First-principles data

magnesium vanadium oxide (Mg5V3O8) [No. 5]
functional: r²SCAN+U
ΔEf: -2.70 eV atom⁻¹

manganese iron iridium oxide (MnFeIrO6) [No. 163]
functional: r²SCAN
ΔEf: -1.34 eV atom⁻¹

silver tantalum niobium oxide (Ag2TaNbO6) [No. 14]
functional: r²SCAN
ΔEf: -2.15 eV atom⁻¹

intermetallic Li2Pt2Al3Sn [No. 160]
functional: r²SCAN
ΔEf: -0.73 eV atom⁻¹

BaSe2 [C2/c]
functional: r²SCAN+rVV10
ΔEf: -1.63 eV atom⁻¹

mercury molybdenum selenide (HgMo3Se3) [No. 176]
functional: r²SCAN
ΔEf: -0.40 eV atom⁻¹

sodium molybdenum selenide (NaMoSe2) [No. 2]
functional: HSEsol
ΔEf: -0.85 eV atom⁻¹

KGaGe2Se6 [P1]
functional: r²SCAN
ΔEf: -0.67 eV atom⁻¹

titanium molybdenum carbide (TiMoC2) [No. 194]
functional: r²SCAN
ΔEf: -0.63 eV atom⁻¹

praseodymium cobalt boride (PrCo3B2) [No. 191]
functional: GGA-PBE
ΔEf: -0.34 eV atom⁻¹

LiMn2FeF8 [Immm]
functional: GGA-PBE
ΔEf: -2.41 eV atom⁻¹

rubidium yttrium selenide (RbYSe2) [No. 166]
functional: HSEsol
ΔEf: -1.98 eV atom⁻¹

K2O10S3 [No. 5]
functional: GGA-PBE
ΔEf: -1.50 eV atom⁻¹

CsCeYbF6 [F-43m]
functional: r²SCAN+U
ΔEf: -3.92 eV atom⁻¹

PrScSi [I4/mmm], no spin
functional: GGA-PBE
ΔEf: -0.61 eV atom⁻¹

intermetallic Ni2Ga3Bi [No. 166]
functional: r²SCAN
ΔEf: -0.29 eV atom⁻¹

yttrium silver sulfide (YAgS2) [No. 19]
functional: r²SCAN
ΔEf: -1.56 eV atom⁻¹

vanadium manganese antimonide (VMnSb4) [No. 97]
functional: r²SCAN
ΔEf: -0.03 eV atom⁻¹

strontium calcium silver phosphide (SrCaAg2P2) [No. 164]
functional: HSE
ΔEf: -0.82 eV atom⁻¹

hexagonal BiO4P [No. 152]
functional: GGA-PBE
ΔEf: -1.92 eV atom⁻¹
measured: BiO4P (monoclinic, P21/c): formation enthalpy -1173 kJ/mol

FeMo(SO4)3 [P21/c]
functional: r²SCAN
ΔEf: -1.52 eV atom⁻¹

intermetallic TiZn [No. 227]
functional: r²SCAN
ΔEf: -0.10 eV atom⁻¹

tantalum rhodium silicide (Ta4Rh5Si3) [No. 6], without spin polarization
functional: GGA-PBE
ΔEf: -0.66 eV atom⁻¹

NOP [No. 42]
functional: r²SCAN+rVV10
ΔEf: -1.29 eV atom⁻¹
measured: NOP (alloy, I-42d): formation enthalpy -371.7 kJ/mol, or -1.284 eV/atom (298 K, high-temperature solution calorimetry in sodium molybdate melt)

Cs3Ca2Br4Cl3 [I4/mmm]
functional: r²SCAN
ΔEf: -2.35 eV atom⁻¹

Ba4FI4P [No. 23]
functional: r²SCAN+rVV10
ΔEf: -2.11 eV atom⁻¹

As2S2Se [No. 9]
functional: r²SCAN+rVV10
ΔEf: -0.13 eV atom⁻¹

indium nitride (InN3) [No. 166]
functional: r²SCAN
ΔEf: 0.49 eV atom⁻¹

GdNbN2S [P3m1]
functional: GGA-PBE
ΔEf: -1.31 eV atom⁻¹

lanthanum tungsten molybdenum nitride (La2W3Mo2N9) [No. 123]
functional: r²SCAN
ΔEf: -0.93 eV atom⁻¹

sodium thallium telluride (NaTlTe2) [No. 122]
functional: r²SCAN+rVV10
ΔEf: -0.47 eV atom⁻¹

O3-NaS2Ti
functional: r²SCAN
ΔEf: -1.60 eV atom⁻¹